Within LDA, a sheet of YCl (space group R-3m) (1 layer) (remark: doubtful: it includes the strain energy of another functional's geometry) is found to have a formation energy of -1.6 eV per atom. Measurements on GeRh (Pnma) find a formation enthalpy of -0.5897 eV/atom (direct synthesis calorimetry). Within MACE-MPA-0 (machine-learned potential), GeRh (space group Pnma, no. 62) is found to have a formation energy of -0.6 eV per atom. An ultrathin sheet of ClFe₂P (space group P4mm, no. 99) (1L) was studied in rev-vdW-DF2 (remark: doubtful), where its formation energy equals 0.0 eV per atom. Within SevenNet-l3i5 (machine-learned potential), ordered Ge₀.₅Si₁.₅CN₄ (space group Pm, no. 6) is found to have a formation energy of -0.2 eV per atom. Experimentally, InAs (F-43m) has a formation enthalpy of -58.6 kJ/mol (298 K). wurtzite InAs (space group P63mc) was studied in PBE (remark: doubtful: it includes the strain energy of another functional's geometry), where its formation energy equals -0.2 eV per atom. HfTiS2Se2 (space group P-3m1) was studied in LDA (remark: doubtful: it includes the strain energy of another functional's geometry), where its formation energy equals -1.4 eV per atom. Within PET-OMat-S (machine-learned potential), GeIrNb (space group Pnma, no. 62) is found to have a formation energy of -0.5 eV per atom. An ultrathin sheet of ClHfN (space group Pmmn, no. 59) (1L) was studied in r2SCAN+rVV10 (remark: doubtful: it includes the strain energy of another functional's geometry), where its formation energy equals -2.2 eV per atom. ordered Sn₀.₅Si₀.₅O₂ (space group P321, no. 150) was studied in MS2 (remark: doubtful: it includes the strain energy of another functional's geometry), where its formation energy equals -2.1 eV per atom. CdHgMgTe₃ (space group C222, no. 21) was studied in r2SCAN, where its formation energy equals -0.6 eV per atom. Within PBEsol, ordered In₀.₂₅Ga₀.₂₅Al₀.₅Sb₀.₅As₀.₅ (space group Pm, no. 6) is found to have a formation energy of -0.2 eV per atom. ordered SnGe₀.₅Si₁.₅N₄ (space group Pm, no. 6) was studied in PW91, where its formation energy equals -0.4 eV per atom. ordered Hf₀.₅Ti₀.₅GeO₄ (space group P1̄, no. 2) was studied in MACE-MPA-0+D3(BJ) (machine-learned potential), where its formation energy equals -2.6 eV per atom. Within rev-vdW-DF2, an ultrathin sheet of Cl₆GeZn (space group C2, no. 5) (1L) is found to have a formation energy of -1.0 eV per atom. CGe₃Si₄ (space group P4̄3m, no. 215) was studied in PBEsol, where its formation energy equals 0.2 eV per atom. ordered Si₀.₅Sn₀.₅ (space group Cm, no. 8) was studied in PBEsol, where its formation energy equals 0.1 eV per atom. Within PBEsol, MoN₂Ti (space group P6̄m2, no. 187) is found to have a formation energy of -1.1 eV per atom. Within PET-MAD-S 1.6 (machine-learned potential), MoReS₄ (space group C2/m, no. 12) (remark: doubtful: it includes the strain energy of another functional's geometry) is found to have a formation energy of -0.7 eV per atom. Within SevenNet-l3i5 (machine-learned potential), a sheet of PdTaNbS6 (space group Cm) (1 layer) (remark: doubtful: it includes the strain energy of another functional's geometry) is found to have a formation energy of -0.8 eV per atom. Hf₂Se₄Te₂Zr (space group C2/m, no. 12) was studied in optB88-vdW (remark: doubtful: it includes the strain energy of another functional's geometry), where its formation energy equals -1.2 eV per atom. Within PET-OMAD-S+D3(BJ) (machine-learned potential), SrIn2P2 (space group P63/mmc) is found to have a formation energy of -0.6 eV per atom. N₂NbTi (space group P3m1, no. 156) was studied in PBEsol (remark: doubtful: it includes the strain energy of another functional's geometry), where its formation energy equals -1.4 eV per atom. Within MACE-MPA-0 (machine-learned potential), ordered Ta₀.₇₅Nb₀.₂₅As₁.₅P₀.₅ (space group Cm, no. 8) is found to have a formation energy of -0.5 eV per atom. Within r2SCAN, H₄K₂Pd (space group I4/mmm, no. 139) is found to have a formation energy of -0.4 eV per atom.